Computed values

PBE predicts that trigonal Mg2Cd2Se3Te (P3m1, trigonal) has a lattice constant a of 4.405 Å, a lattice constant c of 14.31 Å, a density of 4.405 g/cm³ and a mean distance to the nearest neighbour of 2.651 Å.
PBEsol predicts that Ba3Hf2SnO9 (P-3m1) has a density of 8.012 g/cm³, a mean distance to the nearest neighbour of 2.243 Å, a lattice constant a of 5.864 Å, a lattice constant c of 7.182 Å and a mean distance from the Ba site to its 3 nearest neighbours of 2.928 Å.
r2SCAN gives cubic Mn4Zn3Pd (Im-3m, cubic) a net moment of 0.0 μB/atom.
HSE06 gives orthorhombic Ca2LaTaO6 (Pmm2, orthorhombic) (constrained to the Pb2LaTaO6 lattice) a calculated smallest direct gap of 3.887 eV.
r2SCAN gives rhombohedral PbNb2O6 (R3, rhombohedral) a volume of 14 Å³/atom. In experiments on PbNb2O6 (R3m), the volume is 13.62 Å³/atom (diffraction).
PBE predicts that rutile GeO2 (P42/mnm) (at 4.5 GPa) has a hole mass (harmonic mean over directions) of 1.312 m_e.
PBEsol predicts that WCo3PtNi3 (P-4m2) has a density of 13.17 g/cm³, a mean distance to the nearest neighbour of 2.510 Å, a lattice constant a of 3.579 Å, a lattice constant c of 7.203 Å and a mean distance from the W site to its 12 nearest neighbours of 2.513 Å.
HSE06 predicts that monoclinic ScInN2 (P2/m, monoclinic) has a calculated band gap of 2.4 eV.
PBEsol predicts that Rb2SnGeBr6 (P4/mmm) has an energy of formation of -1.2 eV/atom.
PBEsol predicts that tetragonal Cs2HgO2 (I4/mmm, tetragonal) ((001)-plane biaxial strain: -1%) has an energy relative to the unstrained cell of 0.560 meV/atom and a mean in-plane stress, positive in tension of -0.322 GPa.
PBEsol gives monoclinic HgZn3S3Te (Cm, monoclinic) (uniaxial ε_[001] = +1.5%, ε⊥ = 0) an energy relative to the unstrained cell of 1.291 meV/atom and a uniaxial stress, positive in tension of 1.212 GPa.
PBEsol gives tetragonal CSi3 (P-4m2, tetragonal) a volume of 15 Å³/atom.
PBEsol predicts that tetragonal FeCoPt2 (I-4m2, tetragonal) has a density of states within about 0.2 eV of the Fermi level of 0.920 states/eV per atom, a mean Fermi velocity of 2.813 10⁵ m/s, a spin polarisation near the Fermi level of -54.57 % and a largest spin moment on one atom of 2.918 μB.
PBEsol predicts that rhombohedral Au2In3Sb (R3m, rhombohedral) ((0001)-plane biaxial strain: -1.5%) has a volume of 24 Å³/atom.
GFN1-xTB (tight binding) gives CuAu-ordered InGaP2 (P-4m2) a volume of 24 Å³/atom.
PET-OMAD-S (machine-learned potential) predicts that trigonal PtCuAl3 (P3m1, trigonal) has an energy of formation of -0.6 eV/atom.
PBEsol gives monoclinic SiZrO4 (P2_1/c, monoclinic) (pressure: 3 GPa) a volume of 10 Å³/atom. Experimentally, SiZrO4 (I41/amd) at ambient pressure has a volume of 10.94 Å³/atom (diffraction).
rVV10 predicts that CdI2-type SnSe2 has a shear modulus (Hill average) of 16.48 GPa, a Young's modulus (Hill average) of 42.68 GPa, an elastic constant C11 of 91.42 GPa, an elastic constant C12 of 28.13 GPa, an elastic constant C13 of 21.42 GPa and an elastic constant C33 of 32.10 GPa.
PBE+D3(BJ) predicts that hexagonal SnSSe (P6_3mc, hexagonal) (constrained to the WSSe lattice) (remark: without LO-TO splitting) has a top optical phonon of 277 cm-1.
MACE-MPA-0 (machine-learned potential) gives trigonal TaGeSi (P3_212, trigonal) ((11-20)-plane biaxial strain: +2%) an energy relative to the unstrained cell of 16.51 meV/atom and a mean in-plane stress, positive in tension of 8.241 GPa.
GLLB-SC predicts that a 2D sheet of Ga2NCl has a hole mass (harmonic mean over directions) of 0.525 m_e.
PBE gives monoclinic Si8C7Ge (Pm, monoclinic) ((001)-plane biaxial strain: -1%) a calculated band gap of 0.0 eV.
r2SCAN gives trigonal Cd3Se2Te (P3m1, trigonal) ((0001)-plane biaxial strain: +3%) a lattice constant a of 4.571 Å, a lattice constant c of 10.60 Å, a density of 5.394 g/cm³, a mean distance to the nearest neighbour of 2.701 Å, a shortest distance from Cd to its first shell of neighbours of 2.659 Å and a longest distance from Cd to its first shell of neighbours of 2.842 Å.
MACE-MPA-0 (machine-learned potential) gives tetragonal BaSrNb2O6 (P4/mmm, tetragonal) (remark: without LO-TO splitting) a top optical phonon of 576 cm-1.
PBEsol+D3 gives CdHgSTe (P3m1) a lowest optical phonon at the zone centre (negative if imaginary) of 13.40 cm⁻¹.
PBE gives a sheet of TiSeTe a density of states within about 0.2 eV of the Fermi level of 0.424 states/eV per atom.
LDA predicts that trigonal LiMo3Te6 (P-3m1, trigonal) (remark: doubtful: it includes the strain energy of another functional's geometry) has an energy of formation of -0.2 eV/atom.
PBE predicts that hexagonal TiCoSi (P-62m, hexagonal) ((11-20)-plane biaxial strain: -2.4%) has a density of states within about 0.2 eV of the Fermi level of 0.816 states/eV per atom and a mean in-plane stress, positive in tension of -8.729 GPa.
LDA gives rorisite (CaFCl) a mean electronic relative permittivity of 3.181, a long-wavelength refractive index (mean over directions) of 1.783 and a birefringence (extraordinary less ordinary index) of -0.032. Experimentally, it has a refractive index of 1.668 (rorisite, at 589 nm, in the basal plane).
PBE gives monoclinic TaNb2AsP2 (Cm, monoclinic) a shortest distance from Ta to its first shell of neighbours of 2.549 Å and a longest distance from Ta to its first shell of neighbours of 2.627 Å.
AM05 predicts that monoclinic Zr4V4W3Re (C2/m, monoclinic) has a volume of 17 Å³/atom.
PBE0@PBE gives monoclinic SiGe (Cc, monoclinic) a calculated smallest direct gap of 1.736 eV.